| compound | space group | case | observed | method | remark | result |
|---|---|---|---|---|---|---|
| wurtzite BeO | P63mc | Co substituting for Be, 1 in 36 | - | r²SCAN | - | total spin moment ms of the cell 3 μ_B; max. atomic spin moment ms 2.419 μ_B |
| Pt3Pd2 | - | (110) film, about 8 Å thick ({100} on the underlying cubic axes), with Au for the outermost Pd | - | PBEsol | - | vacuum work function 5.63 eV |
| IrCo2Cu2Al5 | C2/m | (0 1 0) face, 8.0 Å film | - | PBEsol | - | E_surf 1.91 J/m² |
| D03 trimanganese silicide | - | point defect Rh_Si, 12.5% Rh | - | PBEsol | doubtful | electronic density of states near the Fermi level (within about 0.4 eV) 1.038 states/eV per atom; DOS spin polarization near EF 51.74 %; total spin moment ms of the cell 8.192 μ_B; max. atomic spin moment ms 2.097 μ_B |
| MgLa2Cu2 | P4/mbm | neutral point defect V_Cu, 30-atom cell | - | r²SCAN | - | displacement d_max of the most displaced host atom 0.140 angstrom |
| Rh5Al | - | (101) film, about 11 Å thick ({331} on the underlying cubic axes), with Co for the outermost Rh | - | r²SCAN | - | electronic density of states near the Fermi level (within about 0.2 eV) 1.007 states/eV per atom; DOS spin polarization near EF 1.74 %; max. atomic spin moment ms 2.214 μ_B |
| Ag6TeO6 | R-3 | - | - | HSE06 | - | calculated min. direct gap 1.876 eV |
| LaYAgZn | P4mm | - | - | r²SCAN | - | electronic density of states near the Fermi level (within about 0.2 eV) 0.858 states/eV per atom; average band velocity magnitude at EF 3.043 10⁵ m/s |
| CaNbIr2Al | I-4m2 | (100) surface, 4.1 Å film | - | r²SCAN | - | electronic density of states near the Fermi level (within about 0.2 eV) 0.739 states/eV per atom |
| GaAl3Sb4 | Pmm2 | neutral Ga-on-Al antisite (site 1 of 2), 32-atom cell, from the pure elements | - | MACE-MPA-0 (machine-learned potential) | - | E_form 0.00 eV |
| ordered SrAu2Ga1.5Al0.5 | C222 | - | - | vdW-DF3-opt1 | - | electronic density of states near the Fermi level (within about 0.4 eV) 0.446 states/eV per atom |
| LaAl | Cmcm | Cd substituting for Al (4-fold site), 6.25% Cd | - | r2SCAN+SOC | - | electronic density of states near the Fermi level (within about 0.4 eV) 0.611 states/eV per atom |
| CuAlSTe | Cc | - | - | r²SCAN | - | E_f -0.66 eV atom⁻¹ |
| tantalum diselenide | P-6m2 | sheet, 3 layers | bulk TaSe2 (P63/mmc): band gap = 0 eV (a metal, no gap) | LDA | - | calculated bandgap 0.00 eV |
| Au2Sn | I4/mmm | (1 0 1) face, 10.2 Å film | - | SOGGA | - | vacuum work function 4.24 eV |
| YMnPdSi2 | I-4m2 | (1 0 0) face, 6.0 Å film | - | HSE06 | - | total magnetic moment per atom 0.91 Bohr magnetons per atom |
| HoOH | F-43m | - | - | PBEsol+SOC | - | max. atomic spin moment ms 3.708 μ_B; maximum absolute m_orb over all atomic sites 3.271 μ_B |
| A15 Mo3Ir | - | point defect Fe_Ir, 1 in 8 | - | r²SCAN | - | cell length a 4.960 angstrom; mean distance between the dopant and its 12 nearest neighbours 2.734 angstrom; ΔV/V (per-atom volumes) -0.430 % |
| V4InC2As | P-6m2 | - | - | HSE06 | - | electronic density of states near the Fermi level (within about 0.4 eV) 0.437 states/eV per atom |
| La5GeSi2 | Fmmm | neutral point defect Si_Ge, 32-atom cell, from the pure elements | - | MACE-MPA-0 (machine-learned potential) | - | E_form 0.31 eV |
| L12 FePd3 | Pm-3m | Cd substituting for Fe, 1 in 8 | - | HISS | - | electronic density of states near the Fermi level (within about 0.4 eV) 0.329 states/eV per atom; DOS spin polarization near EF -28.05 %; total spin moment ms of the cell 33.53 μ_B; max. atomic spin moment ms 3.912 μ_B |
| SrB2C2 | P4/mbm | - | - | r²SCAN | - | E_f -0.41 eV atom⁻¹ |
| rock salt yttrium nitride | - | - | volume = 14.65 Å³/atom (diffraction) | r²SCAN | - | atomic volume 14.7 A^3/atom |
| Ti2RhN | R-3m | (11-20) surface, 7.3 Å film | - | r²SCAN | - | electronic density of states near the Fermi level (within about 0.2 eV) 0.813 states/eV per atom |
| TaV3Ga2C2 | P3m1 | - | - | PET-OMat-S (machine-learned potential) | - | bulk modulus 169 GPa |
| Ru2CoNi2Al5 | P4mm | (1 1 0) face, 8.3 Å film | - | HSEsol | - | calculated bandgap 0.00 eV |
| nickel orthovanadate | Cmce | point defect Ti_V, 1 in 4 | undoped Ni3V2O8 (Kagome staircase, Cmce): band gap = 2.29 eV (single crystal, 300 K, optical absorption) | HSE06 | - | calculated maximum bandgap in the neighbourhood of the Fermi energy 2.171 eV; calculated electronic gap between occupied and empty levels 0.321 eV; total spin moment ms of the cell 11 μ_B; max. atomic spin moment ms 1.713 μ_B |
| LaRhCuZn | R3m | neutral Cu vacancy, 32-atom cell, from the pure elements | - | r²SCAN | - | E_form 0.44 eV |
| WRu4Al3 | I4/mmm | point defect Cd_Al (site 1 of 2), 1 in 12 | - | SOGGA | - | electronic density of states near the Fermi level (within about 0.4 eV) 0.443 states/eV per atom |
| VPd2NiGe2 | P2_1/m | - | - | PBEsol | - | E_f -0.38 eV atom⁻¹ |
| CuInO3 | R3m | - | - | HSE06 | - | electronic density of states near the Fermi level (within about 0.4 eV) 0.076 states/eV per atom |
| Ta6Nb5 | C2/m | (1 0 0) face, 17.6 Å film | - | HSE06 | - | calculated bandgap 0.00 eV |